First-principles data

Calculations on Pb$_{3}$Hg$_{2}$S$_{5}$ (C2/m, No. 12) with DFT-LDA (remark: doubtful: it includes the strain energy of another functional's geometry) yield an energy of formation of -0.40 eV per atom. Calculations on CaCrRh$_{2}$ (P4/mmm, No. 123) (at 3 GPa) with PBEsol+DMFT yield a largest lasting moment of a d shell in the paramagnet of 2.324 μB and a largest instantaneous moment of a d shell of 2.914 μB. With r2SCAN meta-GGA, we obtain for Cs$_{3}$MnO$_{4}$ (I$\bar{4}$2m, No. 121) (in the unit cell of Cs$_{3}$ReO$_{4}$) a net moment of 0.25 μB per atom. With r2SCAN meta-GGA, we obtain for ScPS$_{2}$ (C2/c, No. 15) a density of states within about 0.2 eV of the Fermi level of 0.396 states/eV per atom. With DFT (PBEsol), we obtain for TiMnCo$_{4}$ (F$\bar{4}$3m, No. 216) (-1.5% biaxial strain parallel to (001)) a density of states within about 0.2 eV of the Fermi level of 1.143 states/eV per atom, a spin polarisation near the Fermi level of -39.47 %, a largest spin moment on one atom of 3.291 μB, a magnetocrystalline anisotropy (positive for an easy axis) of -0.005 meV/atom, a magnetocrystalline anisotropy per volume (positive for an easy axis) of -0.072 MJ/m³ and an orbital moment of the most magnetic element of 0.024 μB. Calculations on Zr$_{6}$RuTeSe (P$\bar{6}$, No. 174) with DFT (PBEsol) yield a volume of 20.2 Å³ per atom. Calculations on C$_{3}$H$_{6}$CrN$_{2}$O$_{6}$ (P2$_{1}$/m, No. 11) (-0.75% biaxial strain parallel to (001)) with PBEsol0 yield a calculated band gap of 3.60 eV. Measurements on N2 (Pa-3) find an optical gap of 8.5 eV (film, 6 K, VUV absorption). With HSE06+D3(BJ), we obtain for N (P-1) (-1.5% uniaxial strain along [010]) a calculated smallest direct gap of 9.223 eV and a hole mass (harmonic mean over directions) of 4.881 m_e.